Calculated properties

Electrons in AgBi2CuO2Se2 (P-4m2) was studied in r2SCAN + spin-orbit coupling (remark: The undoped crystal's own electrons and holes change the coefficient by 10 μV/K or more up to 10¹⁸ per cm³ at 600 K and up to 10¹⁹ at 900 K, and the second set's often at heavier doping and lower temperature too. Those values hang on the gap, and on giving electrons and holes the same relaxation time. r2SCAN usually makes a gap too narrow. HSE06 gives these bands a gap of 0.83 eV), where its Seebeck coefficient S at T = 600 K and doping concentration 1e+18 cm⁻³ equals -249 μV/K, its Seebeck coefficient S at T = 600 K and doping concentration 1e+19 cm⁻³ equals -240 μV/K and its Seebeck coefficient S at T = 600 K and doping concentration 1e+20 cm⁻³ equals -110 μV/K.
Within r2SCAN, MoSe2 (P-6m2) is found to have an ordinary index of refraction n<sub>o</sub> (E ⊥ c) of 3.931 and a n (E ∥ c) of 2.409. Experimentally, MoSe2 (P63/mmc) has a refractive index of 4.22. Experimentally, MoSe2 (layered, uniaxial, P63/mmc) has a refractive index of 4.21 (at 1550 nm, in the basal plane, spectroscopic ellipsometry).